First-principles data

Crystal; Symmetry; Functional; Remark; Result; experiment
MgNiO₂; C2/m; r2SCAN+U; -; "maximum magnetic moment on an individual atom 1.67 μB; Js 0.00 T; lowest energy among non-FM spin configurations, referenced to FM -63 meV per magnetic atom"; -
Sr₂FeAlO₅; Ima2; r2SCAN+U; -; "maximum magnetic moment on an individual atom 3.92 μB; Js 0.00 T; lowest energy among non-FM spin configurations, referenced to FM -197 meV per magnetic atom"; -
Li2NiHfO4; P4122; r2SCAN+U; -; "maximum magnetic moment on an individual atom 1.70 μB; Js 0.00 T; lowest energy among non-FM spin configurations, referenced to FM -3 meV per magnetic atom"; -
Ni₂RhO₆; P4₂/mnm; DFT-r2SCAN; the magnetic order is undecided; "maximum magnetic moment on an individual atom 0.62 μB; Js 0.38 T; modulus of the electron spin polarization P(EF) 37 %; lowest energy among non-FM spin configurations, referenced to FM 2 meV per magnetic atom"; -
Co₃PtCu₂; P3̄m1; DFT-r2SCAN; the magnetic order is undecided; "maximum magnetic moment on an individual atom 2.06 μB; Js 0.98 T; modulus of the electron spin polarization P(EF) 46 %; lowest energy among non-FM spin configurations, referenced to FM 1 meV per magnetic atom"; -
Ca₇Cu₈NiO₁₆; Amm2; DFT-HSE06; -; "maximum magnetic moment on an individual atom 1.72 μB; Js 0.00 T"; -
Fe₂AlC; P6₃/mmc; DFT-r2SCAN; -; "maximum magnetic moment on an individual atom 1.61 μB; Js 0.00 T; modulus of the electron spin polarization P(EF) 0.00 %; lowest energy among non-FM spin configurations, referenced to FM -57.9 meV per magnetic atom"; -
RuIrGa₃; I4mm; DFT-r2SCAN; the magnetic order is undecided; "maximum magnetic moment on an individual atom 0.14 μB; Js 0.02 T; modulus of the electron spin polarization P(EF) 62 %; lowest energy among non-FM spin configurations, referenced to FM 0.0 meV per magnetic atom"; -
CsCo₃O₆; P6₃/mcm; DFT-r2SCAN; -; "maximum magnetic moment on an individual atom 0.79 μB; Js 0.00 T; lowest energy among non-FM spin configurations, referenced to FM -29 meV per magnetic atom"; -
L12 MnNi₃; -; DFT-r2SCAN; -; "maximum magnetic moment on an individual atom 3.54 μB; Js 1.45 T; modulus of the electron spin polarization P(EF) 30 %; lowest energy among non-FM spin configurations, referenced to FM 92 meV per magnetic atom"; ordered moment 3.2 μB (for Mn, ordered alloy), saturation magnetisation 1.11 T (Cu3Au type, ordered, annealed near 400 C, low temperature, approximate)
MgMn8Al5S; I4/mmm; DFT-r2SCAN; -; "maximum magnetic moment on an individual atom 3.20 μB; Js 0.00 T; modulus of the electron spin polarization P(EF) 0.00 %"; -
LaNi₂Pt₃; P6/mmm; DFT-r2SCAN; the magnetic order is undecided; "maximum magnetic moment on an individual atom 0.39 μB; Js 0.00 T; modulus of the electron spin polarization P(EF) 0.00 %; lowest energy among non-FM spin configurations, referenced to FM -2 meV per magnetic atom"; -
Y2V2Si3O12; I-42d; r2SCAN+U+rVV10; the magnetic order is undecided; "maximum magnetic moment on an individual atom 1.52 μB; Js 0.00 T; lowest energy among non-FM spin configurations, referenced to FM 0.0 meV per magnetic atom"; -
Cu2Re3N6; P63/mcm; DFT-r2SCAN; -; "maximum magnetic moment on an individual atom 0.20 μB; Js 0.00 T; modulus of the electron spin polarization P(EF) 0.00 %; lowest energy among non-FM spin configurations, referenced to FM -8 meV per magnetic atom"; -
Sc₄NbC₄; C2/m; DFT-r2SCAN; the magnetic order is undecided; "maximum magnetic moment on an individual atom 0.06 μB; Js 0.09 T; modulus of the electron spin polarization P(EF) 36 %"; -
Mn₂As; Pm; DFT-r2SCAN; the magnetic order is undecided; "maximum magnetic moment on an individual atom 4.04 μB; Js 0.00 T; modulus of the electron spin polarization P(EF) 0.00 %; lowest energy among non-FM spin configurations, referenced to FM -93 meV per magnetic atom"; Mn2As (tetragonal, P4/nmm): ordered moment 3.7 μB (powder, for Mn, Mn(I) site, neutron diffraction)
Ni4Re2O11; P321; r2SCAN+U+rVV10; -; "maximum magnetic moment on an individual atom 1.62 μB; Js 0.00 T; lowest energy among non-FM spin configurations, referenced to FM -21 meV per magnetic atom"; -
K₄IrO₅; I4; DFT-r2SCAN; -; "maximum magnetic moment on an individual atom 1.02 μB; Js 0.00 T; lowest energy among non-FM spin configurations, referenced to FM -9 meV per magnetic atom"; -
FeTi₅Sn₂O₁₆; Pmmm; r2SCAN+U; -; "maximum magnetic moment on an individual atom 3.43 μB; Js 0.00 T; lowest energy among non-FM spin configurations, referenced to FM -2 meV per magnetic atom"; -
YPaSb2; P4/nmm; DFT-r2SCAN; the magnetic order is undecided; "maximum magnetic moment on an individual atom 1.09 μB; Js 0.00 T; modulus of the electron spin polarization P(EF) 0.00 %; lowest energy among non-FM spin configurations, referenced to FM -4 meV per magnetic atom"; -
HfMnCo₄; F4̄3m; DFT-r2SCAN; -; "maximum magnetic moment on an individual atom 3.76 μB; Js 1.44 T; modulus of the electron spin polarization P(EF) 62 %; lowest energy among non-FM spin configurations, referenced to FM 97 meV per magnetic atom"; -
NdCo9Si4; I4/mcm; DFT-r2SCAN; 4f moments left out; "maximum magnetic moment on an individual atom 1.65 μB; Js 0.69 T; modulus of the electron spin polarization P(EF) 47 %; lowest energy among non-FM spin configurations, referenced to FM 20 meV per magnetic atom"; saturation moment per atom 0.251 μB (2 K, magnetisation at 6 T)
AgNb₃F₁₈; R3̄; r2SCAN+rVV10; the magnetic order is undecided; "maximum magnetic moment on an individual atom 1.00 μB; Js 0.08 T; lowest energy among non-FM spin configurations, referenced to FM 0.0 meV per magnetic atom"; -
Pt2FeAl; I4/mmm; DFT-r2SCAN; -; "maximum magnetic moment on an individual atom 3.18 μB; Js 0.71 T; modulus of the electron spin polarization P(EF) 37 %; lowest energy among non-FM spin configurations, referenced to FM 43 meV per magnetic atom"; -